1. tantalum tetratelluride (P4/mcc): PET-OMat-S (machine-learned potential) atomic volume 30.0 A^3/atom; vs measured: TaTe4 (P4cc): volume 28.89 Å³/atom (diffraction)
2. L12 TiZn3: PET-OMat-S (machine-learned potential) atomic volume 15.1 A^3/atom; vs measured: volume 15.20 Å³/atom (diffraction)
3. TaAl (R-3m): EAM (force field) (remark: doubtful: it relaxed to a cell whose proportions differ from the given one's by over 8%) atomic volume 17.6 A^3/atom
4. TlIn (R-3m): PET-MAD-S 1.6 (machine-learned potential) atomic volume 28.2 A^3/atom
5. AlIn2GaAs2P2 (Cmm2): PBEsol+D3(BJ) atomic volume 23.4 A^3/atom
6. Sc2PtZn (Fm-3m): PET-OMAD-S (machine-learned potential) atomic volume 17.4 A^3/atom
7. CdAlCrS4 (Imma): r²SCAN+rVV10 atomic volume 19.3 A^3/atom
8. CsGaS2-mC16 (C2/c): MACE-MPA-0+D3(BJ) (machine-learned potential) atomic volume 30.7 A^3/atom; vs measured: volume 30.83 Å³/atom (diffraction)
9. ilmenite-type MgGeO3 (R-3): rigid-ion Morse (force field) atomic volume 9.9 A^3/atom; vs measured: volume 9.67 Å³/atom (diffraction)
10. HfTiSi2 (P21/m): PET-MAD-S 1.6 (machine-learned potential) atomic volume 15.9 A^3/atom
11. In6As3SbP2 (P31m): DFT (r2SCAN) atomic volume 28.5 A^3/atom
12. ZnGePAs (R3m): DFT (PBEsol) atomic volume 21.2 A^3/atom
13. Cd2SSe (P3m1): Stillinger-Weber (force field) atomic volume 26.2 A^3/atom
14. ScZr3Si4 (Imm2): DFT (PBE) atomic volume 17.8 A^3/atom
15. zinc metasilicate ilmenite: rigid-ion Morse (force field) atomic volume 9.1 A^3/atom; vs measured: ZnSiO3 (C2/c): volume 11.05 Å³/atom (diffraction)
16. PdCo2 (P6_3/mmc): DFT (PBE) atomic volume 12.8 A^3/atom